Simulation summary

layered hexagonal AlN, started as P63/mmc
functional: PET-OMat-S+D3(BJ) (machine-learned potential)
formation energy: -1.46 eV/atom
experiment: AlN (P63mc): formation enthalpy = -318 kJ/mol (298 K, Kubaschewski thermochemical tables)

ZrRu2 (P63/mmc)
functional: GGA-PBEsol
formation energy: -0.36 eV/atom

Pb5Se2Te3 (C2/m), +0.5% biaxial strain in the (001) plane
functional: GGA-PBEsol
remark: doubtful
mean electron effective mass: 0.12 m_e

monoclinic platinum palladium silicide (PtPdSi$_2$) (P2$_1$/m), -1% uniaxial strain along [100]
functional: GGA-PBEsol
longest distance from Pt to its first shell of neighbours: 2.917 Å
mean transverse strain: 0.321 %

trigonal Pb$_2$NbCGe$_2$ (P3m1)
functional: GGA-PBE
density: 8.019 g/cm³
mean distance to the nearest neighbour: 2.514 Å
lattice constant a: 3.367 Å
lattice constant c: 14.02 Å
mean distance from the Nb site to its first shell of neighbours: 1.907 Å

hexagonal intermetallic TiAl (P$\bar{6}$m2)
functional: SCAN
remark: doubtful: it includes the strain energy of another functional's geometry
formation energy: -0.29 eV/atom
experiment: TiAl (P4/mmm): formation enthalpy = -70.2 kJ/mol

orthorhombic magnesium zinc oxide (Mg$_3$ZnO$_4$) (Imm2), +2% uniaxial strain along [100]
functional: rSCAN
hole mass (harmonic mean over directions): 1.974 m_e

MnCo2Cr2O8 (C2/m)
functional: r²SCAN
net magnetic moment: 0.08 μB/atom

wurtzite InP (P6$_3$mc), -0.8% uniaxial strain along [1-100]
functional: GW (G₀W₀@PBEsol)
computed band gap: 1.19 eV
experiment: InP (P63mc): band gap = 1.42 eV (nanostructure, 300 K, photoluminescence)

epsilon-InSe (P$\bar{6}$m2)
functional: PET-OMAD-S+D3(BJ) (machine-learned potential)
lowest optical phonon at the zone centre (negative if imaginary): 23.71 cm⁻¹

monoclinic GeSSe (P2$_1$/m)
functional: optB88-vdW
density of states within about 0.2 eV of the Fermi level: 0.140 states/eV per atom

orthorhombic intermetallic YCo$_6$Ga$_6$ (Immm)
functional: GGA-PBE
formation energy: -0.33 eV/atom